We ran WC on tetragonal BiOI [P4/nmm] and found that its calculated bandgap energy is 1.51 eV. When it is measured, the band gap is 1.83 eV (tetragonal, powder, UV-vis diffuse reflectance).
When rock salt ZrN [Fm-3m, No. 225] (+2% biaxial strain parallel to (001)) is calculated with DFT-r2SCAN, the average volume per atom is 12.5 Å³ per atom. In the lab, unstrained ZrN (Fm-3m) shows a volume of 11.99 Å³/atom (diffraction).
We ran DFT-PBEsol on Si1 Ta1 Ti1 [F-43m, No. 216] and found that its D_calc is 7.584 g/cm^3, its mean NN distance is 2.634 Å, its lattice constant a is 6.082 Å and its ⟨d⟩ from the Ti site to its 8 NNs is 2.634 Å.
When SnGe4SiN8 [Pm] (-2.4% uniaxial strain along [100]) is calculated with HSE06@PBE, the calculated bandgap energy is 3.36 eV.
When Mn4 O3 S3 [R32, No. 155] (-1.5% biaxial strain parallel to (0001)) is calculated with DFT-PBE, the out-of-plane strain normal to (0001) is 1.022 %.
When spinel CdIn2O4 [Fd-3m] (+1.6% biaxial strain in the (001) plane) is calculated with DFT-PBE, the calculated minimum direct band gap is 0.887 eV.
When AgBiO2 [P4mm] (at 3 GPa) is calculated with DFT-PBE, the calculated bandgap energy is 0.00 eV.
We ran DFT-PBE on PbSi5Ge6 [P3m1] and found that its formation energy from the elements is 0.12 eV per atom.